* LaCuSi (space group P6<sub>3</sub>/mmc): DFT-r2SCAN V/N 21.5 A^3/atom [measured: volume 21.41 Å³/atom (diffraction)]